{"formula": "Ti2Rh", "sg": "I4/mmm", "case": "at 7.5 GPa", "xc": "hybrid DFT (HSE06)", "theoretical band gap [eV]": 0.00, "experiment": "Ti2Rh (phase not stated) at ambient pressure: band gap 0 eV (a metal, no gap)"}
{"formula": "Br", "sg": "I4/mmm", "xc": "optB88-vdW", "volume [Å³ per atom]": 29.8, "experiment": "Br (Cmce): volume 32.99 Å³/atom (170 K, diffraction)"}
{"formula": "CH₃F₂NOS", "sg": "P-1", "case": "(100) plane strained biaxially by -2%", "xc": "r2SCAN+D4", "energy relative to the unstrained cell [meV/atom]": 0.510, "mean in-plane stress, positive in tension [GPa]": -0.360}
{"formula": "NiPb₂F₆", "sg": "P-3m1", "case": "constrained to the Ba₂NiF₆ lattice", "xc": "DFT-PBEsol", "largest spin moment on one atom [μB]": 1.648}